Calculated properties

formula & symmetry & method & remark & result & observed \\
\hline
In4GaP2Sb3 & R3m & TM & doubtful: the cell isn't fully relaxed & E_form -0.05 eV atom⁻¹ & - \\
carbon disulphide & Cmce & HSE06+D3 & - & lattice constant a 6.619 Å; b-axis length 5.604 Å; cell parameter along the c axis 9.554 Å; calculated density 1.427 g/cm3; mean NN distance 1.542 Å; shortest C–X distance (X in the first shell) 1.542 Å & a = 6.344, b = 5.524, c = 8.997 Å (single crystal, 143 K, single-crystal X-ray diffraction, on the paper's own axes), density = 1.554 g/cm³ \\
SnIn4Te7 & P-3m1 & rVV10 & - & compression modulus 36 GPa & - \\
TaWSi2As2 & P4mm & DFT (PBEsol) & without LO-TO splitting & highest-frequency Γ mode without LO–TO splitting 439 cm-1 & - \\